Nd(OH)3 (P63/m): calculated and measured properties

Formation energy: calculated: r2SCAN -2.075 eV/atom; r2SCAN+rVV10 -2.114 eV/atom | expt.: -1403 kJ/mol, or -2.078 eV/atom (formation enthalpy, powder, 298.15 K, solution calorimetry); -1413 kJ/mol, or -2.092 eV/atom (formation enthalpy, hexagonal, 298 K); -1403.6 kJ/mol, or -2.0782 eV/atom (formation enthalpy)
Density: calculated: r2SCAN 4.84 g/cm³; r2SCAN+rVV10 4.92 g/cm³ | expt.: 4.88 g/cm³; 4.95 g/cm³; 4920 kg/m³, or 4.92 g/cm³ (hexagonal)
Lattice constant a: calculated: PBEsol 6.366 Å | expt.: 6.421 Å (Y(OH)3 type)